Within PET-MAD-S 1.6 (machine-learned potential), GaBPSb (P3m1, trigonal) is found to have an isotropic shear modulus μ (Hill approximation) of 60.38 GPa, a modulus of elasticity (Hill average) of 147.5 GPa, a single-crystal elastic constant C11 of 181.5 GPa, a single-crystal elastic constant C12 of 52.06 GPa, a single-crystal elastic constant C13 of 25.75 GPa and a single-crystal elastic constant C33 of 225.8 GPa. yttrium scandium gallium nitride (YScGaN<sub>3</sub>) (P3m1, trigonal) was studied in PET-OMAD-S (machine-learned potential), where its isotropic shear modulus μ (Hill approximation) equals 71.77 GPa, its modulus of elasticity (Hill average) equals 190.8 GPa, its single-crystal elastic constant C11 equals 333.0 GPa, its single-crystal elastic constant C12 equals 138.7 GPa, its single-crystal elastic constant C13 equals 92.96 GPa and its single-crystal elastic constant C33 equals 364.9 GPa. vanadium molybdenum nitride (VMoN<sub>2</sub>) (Imm2, orthorhombic) was studied in PET-OMat-S (machine-learned potential), where its isotropic shear modulus μ (Hill approximation) equals 208.3 GPa, its modulus of elasticity (Hill average) equals 523.2 GPa, its ν<sub>H</sub> equals 0.256, its speed of sound (longitudinal, polycrystalline) equals 9.069 km/s, its transverse sound velocity v<sub>t</sub> of the polycrystalline aggregate equals 5.194 km/s and its Debye temperature from elastic constants equals 813.9 K. insoluble anhydrite (CaSO<sub>4</sub>) was studied in GGA-PBEsol, where its isotropic shear modulus μ (Hill approximation) equals 32.07 GPa, its modulus of elasticity (Hill average) equals 82.74 GPa, its ν<sub>H</sub> equals 0.290, its speed of sound (longitudinal, polycrystalline) equals 6.027 km/s and its transverse sound velocity v<sub>t</sub> of the polycrystalline aggregate equals 3.277 km/s. In the lab, it shows a shear modulus of 29.3 GPa (295 K, Voigt-Reuss-Hill average of measured elastic constants), a Young's modulus of 87 GPa (anhydrite), a Poisson's ratio of 0.26 (anhydrite), a longitudinal speed of sound of 5.63 km/s (from the bulk and shear moduli) and a transverse speed of sound of 3.37 km/s (anhydrite). MgAgAs-type LuAuSn was studied in PET-OMAD-S (machine-learned potential), where its isotropic shear modulus μ (Hill approximation) equals 38.22 GPa, its modulus of elasticity (Hill average) equals 100.5 GPa, its single-crystal elastic constant C11 equals 138.5 GPa, its single-crystal elastic constant C12 equals 66.91 GPa, its single-crystal elastic constant C44 equals 39.93 GPa and its ν<sub>H</sub> equals 0.315. Within PET-OMat-S (machine-learned potential), hafnium nickel germanide (HfNiGe) (F-43m, cubic) is found to have an isotropic shear modulus μ (Hill approximation) of 84.36 GPa, a modulus of elasticity (Hill average) of 211.2 GPa, a single-crystal elastic constant C11 of 252.3 GPa, a single-crystal elastic constant C12 of 86.68 GPa, a single-crystal elastic constant C44 of 85.42 GPa and a ν<sub>H</sub> of 0.252. magnesium zinc oxide (MgZnO<sub>2</sub>) (P3m1, trigonal) (biaxially strained by -1.5% in the (0001) plane) was studied in GGA-PBEsol, where its isotropic shear modulus μ (Hill approximation) equals 41.82 GPa, its modulus of elasticity (Hill average) equals 114.2 GPa, its single-crystal elastic constant C11 equals 204.3 GPa, its single-crystal elastic constant C12 equals 121.2 GPa and its single-crystal elastic constant C13 equals 104.5 GPa. Within MACE-MPA-0 (machine-learned potential), rock-salt ScSe (Fm-3m) is found to have an isotropic shear modulus μ (Hill approximation) of 38.41 GPa, a modulus of elasticity (Hill average) of 97.94 GPa, a single-crystal elastic constant C11 of 187.2 GPa, a single-crystal elastic constant C12 of 15.12 GPa, a single-crystal elastic constant C44 of 20.85 GPa and a ν<sub>H</sub> of 0.275. AlH3 (R-3c) was studied in LDA, where its isotropic shear modulus μ (Hill approximation) equals 49.99 GPa, its modulus of elasticity (Hill average) equals 107.5 GPa, its single-crystal elastic constant C11 equals 95.09 GPa, its single-crystal elastic constant C12 equals -6.22 GPa and its single-crystal elastic constant C13 equals 21.87 GPa. CdGeO<sub>3</sub> ilmenite (R-3, rhombohedral) was studied in GGA-PBEsol, where its isotropic shear modulus μ (Hill approximation) equals 55.20 GPa, its modulus of elasticity (Hill average) equals 149.1 GPa, its single-crystal elastic constant C11 equals 304.9 GPa, its single-crystal elastic constant C12 equals 145.4 GPa, its single-crystal elastic constant C13 equals 99.66 GPa and its single-crystal elastic constant C33 equals 227.1 GPa. rock-salt KBr was studied in GGA-PBEsol, where its isotropic shear modulus μ (Hill approximation) equals 8.32 GPa, its modulus of elasticity (Hill average) equals 21.29 GPa, its single-crystal elastic constant C11 equals 38.61 GPa, its single-crystal elastic constant C12 equals 4.81 GPa and its single-crystal elastic constant C44 equals 4.96 GPa. Experimentally, KBr (Fm-3m) has a shear modulus of 7.9 GPa (298 K, Hill average of single-crystal elastic constants, ultrasonic), a Young's modulus of 26.9 GPa (cubic, single crystal), a C11 of 34.5 GPa (293 K), a C12 of 5.8 GPa (NaCl type, single crystal, 298 K, adiabatic) and a C44 of 5.1 GPa (cubic, single crystal, 298 K). rock-salt PbTe was studied in GGA-PBEsol, where its isotropic shear modulus μ (Hill approximation) equals 27.33 GPa, its modulus of elasticity (Hill average) equals 68.25 GPa, its single-crystal elastic constant C11 equals 126.3 GPa, its single-crystal elastic constant C12 equals 4.73 GPa, its single-crystal elastic constant C44 equals 14.92 GPa and its ν<sub>H</sub> equals 0.249. Measurements on it find a shear modulus of 23.1 GPa, a Young's modulus of 56.9 GPa, a C11 of 107.95 GPa (altaite, 298 K), a C12 of 7.64 GPa (altaite, 298 K), a C44 of 13.43 GPa (altaite, 298 K) and a Poisson's ratio of 0.256 (isotropic average of measured elastic constants). wulfenite (PbMoO<sub>4</sub>) was studied in PET-OMAD-S (machine-learned potential), where its isotropic shear modulus μ (Hill approximation) equals 24.62 GPa, its modulus of elasticity (Hill average) equals 66.09 GPa, its single-crystal elastic constant C11 equals 107.0 GPa, its single-crystal elastic constant C12 equals 67.06 GPa, its single-crystal elastic constant C13 equals 50.10 GPa and its single-crystal elastic constant C33 equals 88.76 GPa. Experiment gives it a shear modulus of 24.5 GPa (wulfenite, single crystal, 298 K, isotropic average), a Young's modulus of 66 GPa, a C11 of 109 GPa (ultrasound velocities), a C12 of 68 GPa (wulfenite, 298 K), a C13 of 52.8 GPa (experiment of Coquin 1971) and a C33 of 95.2 GPa (single crystal, 293 K). calcium bromide (CaBr<sub>2</sub>) (Fm-3m, cubic) was studied in GGA-PBEsol, where its isotropic shear modulus μ (Hill approximation) equals 10.60 GPa, its modulus of elasticity (Hill average) equals 28.94 GPa, its single-crystal elastic constant C11 equals 81.21 GPa, its single-crystal elastic constant C12 equals 13.08 GPa and its single-crystal elastic constant C44 equals 3.50 GPa. SrCa<sub>2</sub>NBi (P4/mmm, tetragonal) was studied in PET-OMAD-S (machine-learned potential), where its isotropic shear modulus μ (Hill approximation) equals 44.95 GPa, its modulus of elasticity (Hill average) equals 104.9 GPa, its highest Gamma-point phonon wavenumber of the calculated cell equals 405.5 1/cm, its ν<sub>H</sub> equals 0.167, its speed of sound (longitudinal, polycrystalline) equals 4.597 km/s and its transverse sound velocity v<sub>t</sub> of the polycrystalline aggregate equals 2.908 km/s. cubic ZnTe was studied in GGA-PBEsol, where its isotropic shear modulus μ (Hill approximation) equals 24.17 GPa, its modulus of elasticity (Hill average) equals 62.78 GPa, its single-crystal elastic constant C11 equals 72.90 GPa, its single-crystal elastic constant C12 equals 41.44 GPa, its single-crystal elastic constant C44 equals 32.24 GPa and its highest Gamma-point phonon wavenumber of the calculated cell equals 185.4 1/cm. In the lab, it shows a shear modulus of 23.4 GPa, a Young's modulus of 61.1 GPa, a C11 of 71.3 GPa (cubic), a C12 of 40.7 GPa (cubic) and a C44 of 31.15 GPa (cubic, single crystal, 298 K, constant E). tungsten vanadium carbide (WVC<sub>2</sub>) (P-6m2, hexagonal) was studied in SevenNet-0 (machine-learned potential), where its isotropic shear modulus μ (Hill approximation) equals 117.2 GPa, its modulus of elasticity (Hill average) equals 312.3 GPa, its single-crystal elastic constant C11 equals 414.6 GPa, its single-crystal elastic constant C12 equals 240.8 GPa, its single-crystal elastic constant C13 equals 199.0 GPa and its single-crystal elastic constant C33 equals 746.0 GPa. Within LDA, antifluorite Na<sub>2</sub>Se (Fm-3m, cubic) is found to have an isotropic shear modulus μ (Hill approximation) of 16.65 GPa, a modulus of elasticity (Hill average) of 41.88 GPa, a single-crystal elastic constant C11 of 50.67 GPa, a single-crystal elastic constant C12 of 17.90 GPa and a single-crystal elastic constant C44 of 16.83 GPa. zinc aluminum telluride (ZnAl<sub>2</sub>Te<sub>4</sub>) (I-4, tetragonal) was studied in GGA-PBEsol, where its isotropic shear modulus μ (Hill approximation) equals 20.92 GPa, its modulus of elasticity (Hill average) equals 52.20 GPa, its single-crystal elastic constant C11 equals 51.91 GPa, its single-crystal elastic constant C12 equals 24.20 GPa, its single-crystal elastic constant C13 equals 26.33 GPa and its single-crystal elastic constant C33 equals 52.49 GPa. Within PET-OMAD-S (machine-learned potential), BeTe (F-43m) (at 2 GPa) is found to have an isotropic shear modulus μ (Hill approximation) of 39.75 GPa, a modulus of elasticity (Hill average) of 99.43 GPa, a single-crystal elastic constant C11 of 103.2 GPa, a single-crystal elastic constant C12 of 48.08 GPa, a single-crystal elastic constant C44 of 50.79 GPa and a ν<sub>H</sub> of 0.251. As measured, BeTe (F-43m) has a C11 of 89 GPa (film, Raman frequencies of folded acoustic phonons). Within GGA-PBEsol, half-Heusler LiCdN is found to have an isotropic shear modulus μ (Hill approximation) of 29.72 GPa, a modulus of elasticity (Hill average) of 80.96 GPa, a single-crystal elastic constant C11 of 199.2 GPa, a single-crystal elastic constant C12 of 46.90 GPa, a single-crystal elastic constant C44 of 13.89 GPa and a ν<sub>H</sub> of 0.362. wurtzite ZnS (P6<sub>3</sub>mc, hexagonal) (wurtzite-type initial configuration) was studied in GGA-PBEsol, where its isotropic shear modulus μ (Hill approximation) equals 33.80 GPa, its modulus of elasticity (Hill average) equals 88.69 GPa, its E − E<sub>ZB</sub> equals 2.82 meV atom⁻¹, its ν<sub>H</sub> equals 0.312 and its speed of sound (longitudinal, polycrystalline) equals 5.424 km/s. When it is measured, the shear modulus is 33.3 GPa (single crystal), the Young's modulus is 87.3 GPa (single crystal) and the Poisson's ratio is 0.31 (single crystal). When ZnS (sphalerite, F-43m) is measured, the longitudinal speed of sound is 5.31 km/s. cesium rubidium fluoride (Cs<sub>3</sub>RbF<sub>4</sub>) (Pm-3m, cubic) was studied in PET-OMAD-S (machine-learned potential), where its isotropic shear modulus μ (Hill approximation) equals 11.72 GPa, its modulus of elasticity (Hill average) equals 30.30 GPa, its highest Gamma-point phonon wavenumber of the calculated cell equals 148.3 1/cm, its E<sub>mix</sub> (ref. CsF and RbF, both Fm-3m) equals 8.827 meV atom⁻¹, its ν<sub>H</sub> equals 0.292 and its speed of sound (longitudinal, polycrystalline) equals 2.952 km/s. AgCuSn intermetallic (R3m, rhombohedral) was studied in PET-MAD-S 1.6 (machine-learned potential), where its isotropic shear modulus μ (Hill approximation) equals 24.83 GPa, its modulus of elasticity (Hill average) equals 67.76 GPa, its single-crystal elastic constant C11 equals 102.8 GPa, its single-crystal elastic constant C12 equals 64.50 GPa, its single-crystal elastic constant C13 equals 70.09 GPa and its single-crystal elastic constant C33 equals 149.3 GPa. CdSnSSe (R3m) was studied in GGA-PBEsol, where its isotropic shear modulus μ (Hill approximation) equals 25.30 GPa, its modulus of elasticity (Hill average) equals 67.35 GPa, its single-crystal elastic constant C11 equals 103.0 GPa, its single-crystal elastic constant C12 equals 50.46 GPa, its single-crystal elastic constant C13 equals 51.81 GPa and its single-crystal elastic constant C33 equals 86.01 GPa. Within GGA-PBEsol, naquite (FeSi) (under an applied pressure of 12 GPa) is found to have an isotropic shear modulus μ (Hill approximation) of 175.2 GPa, a modulus of elasticity (Hill average) of 438.8 GPa, a single-crystal elastic constant C11 of 513.2 GPa, a single-crystal elastic constant C12 of 186.5 GPa, a single-crystal elastic constant C44 of 183.6 GPa and a ν<sub>H</sub> of 0.252. Experimentally, FeSi (P213) at ambient pressure has a shear modulus of 116.5 GPa (ultrasonic interferometry with synchrotron X-rays), a Young's modulus of 312 GPa (polycrystal, 273 K, flexural resonance), a C11 of 316.7 GPa (single crystal, 300 K), a C12 of 112.9 GPa (single crystal, 292.8 K, ultrasonic pulse-echo) and a C44 of 125.2 GPa (single crystal, 300 K). Within MACE-MPA-0 (machine-learned potential), TiRhCuAl intermetallic (P4mm, tetragonal) is found to have an isotropic shear modulus μ (Hill approximation) of 45.06 GPa, a modulus of elasticity (Hill average) of 123.1 GPa, a single-crystal elastic constant C11 of 201.3 GPa, a single-crystal elastic constant C12 of 124.0 GPa, a single-crystal elastic constant C13 of 144.2 GPa and a single-crystal elastic constant C33 of 157.3 GPa. Within PET-OMAD-S (machine-learned potential), tantalum niobium phosphide (TaNbP<sub>2</sub>) (P4/mmm, tetragonal) is found to have an isotropic shear modulus μ (Hill approximation) of 56.05 GPa, a modulus of elasticity (Hill average) of 153.0 GPa, a single-crystal elastic constant C11 of 259.9 GPa, a single-crystal elastic constant C12 of 207.6 GPa, a single-crystal elastic constant C13 of 95.24 GPa and a single-crystal elastic constant C33 of 380.8 GPa. w-BN (P63mc) (+1.5% shear strain between [1-100] and [0001]) was studied in GGA-PBEsol, where its isotropic shear modulus μ (Hill approximation) equals 390.6 GPa, its modulus of elasticity (Hill average) equals 876.1 GPa, its energy relative to the unstrained structure equals 1.380 meV atom⁻¹, its τ equals 5.011 GPa and its ν<sub>H</sub> equals 0.121. In the lab, unstrained BN (cubic, F-43m) shows a Poisson's ratio of 0.12 (polycrystal, 298 K). In the lab, unstrained BN (hexagonal, P63/mmc) shows a Young's modulus of 35 GPa (ceramic, hot-pressed, perpendicular to pressing direction). In the lab, unstrained BN (zincblende, F-43m) shows a shear modulus of 399 GPa (single crystal, Brillouin scattering). Within PET-OMAD-S (machine-learned potential), antifluorite Be<sub>2</sub>B is found to have an isotropic shear modulus μ (Hill approximation) of 134.7 GPa, a modulus of elasticity (Hill average) of 304.7 GPa, a single-crystal elastic constant C11 of 274.4 GPa, a single-crystal elastic constant C12 of 69.12 GPa, a single-crystal elastic constant C44 of 161.6 GPa and a ν<sub>H</sub> of 0.131. When Be2B (Fm-3m) is measured, the shear modulus is 123 GPa (ceramic, ultrasonic velocity). ilmenite CdTiO<sub>3</sub> was studied in GGA-PBEsol, where its isotropic shear modulus μ (Hill approximation) equals 52.72 GPa, its modulus of elasticity (Hill average) equals 143.1 GPa, its single-crystal elastic constant C11 equals 289.8 GPa, its single-crystal elastic constant C12 equals 156.2 GPa and its single-crystal elastic constant C13 equals 108.5 GPa. Experimentally, CdTiO3 (perovskite, Pnma) has a shear modulus of 98 GPa (isotropic aggregate). Within PET-MAD-S 1.6 (machine-learned potential), Al<sub>3</sub>N<sub>2</sub>P (P3m1, trigonal) is found to have an isotropic shear modulus μ (Hill approximation) of 75.63 GPa, a modulus of elasticity (Hill average) of 193.4 GPa, a single-crystal elastic constant C11 of 238.1 GPa, a single-crystal elastic constant C12 of 79.00 GPa, a single-crystal elastic constant C13 of 88.06 GPa and a single-crystal elastic constant C33 of 341.6 GPa.